{"compound": "SnPbO3", "space_group": "Amm2", "method": "GW (G0W0@PBE)", "calculated lowest direct band-gap energy E_dir [eV]": 4.314, "measured": "SnPbO3 (Fd-3m): band gap = 2.8 eV (powder, UV-vis diffuse reflectance)"}
{"compound": "ZrMoSi", "space_group": "P-62m", "system": "3 GPa", "method": "DFT (PBEsol)", "unit-cell edge length a [angstrom]": 6.984, "unit-cell parameter c [angstrom]": 3.451, "density [g/cm3]": 7.356, "mean NN distance [angstrom]": 2.607}
{"compound": "NaPb3", "space_group": "Pm-3m", "method": "DFT (PBE)", "bulk elastic modulus [GPa]": 33}
{"compound": "cubic perovskite PbMoO3", "space_group": "Pm-3m", "method": "r2SCAN meta-GGA", "bulk elastic modulus [GPa]": 206}
{"compound": "RbFePBr", "space_group": "Cc", "method": "DFT (PBE)", "remark": "doubtful", "D(E) averaged from about 0.2 eV below to about 0.2 eV above EF [states/eV per atom]": 0.697, "Voigt–Reuss–Hill shear modulus [GPa]": 7.59, "E_Hill [GPa]": 19.88, "Poisson's ratio (Hill)": 0.309, "polycrystalline longitudinal elastic wave velocity vl [km/s]": 2.774, "transverse sound velocity vt of the polycrystalline aggregate [km/s]": 1.458}
{"compound": "CdHgZr2S6", "space_group": "R32", "system": "+1.6% biaxial strain in the (0001) plane", "method": "DFT (PBEsol)", "total energy per atom referenced to zero strain [meV per atom]": 4.968, "average in-plane normal stress (+ tensile, − compressive) [GPa]": 2.297}
{"compound": "Zr2Ti3N5", "space_group": "I4/mmm", "system": "-0.75% isotropic strain within the (001) plane", "method": "DFT (PBEsol)", "V/N [Å3/atom]": 10}
{"compound": "TiV3Co4Si4", "space_group": "Pm", "method": "DFT (PBEsol)", "D(E) averaged from about 0.4 eV below to about 0.4 eV above EF [states/eV per atom]": 0.757}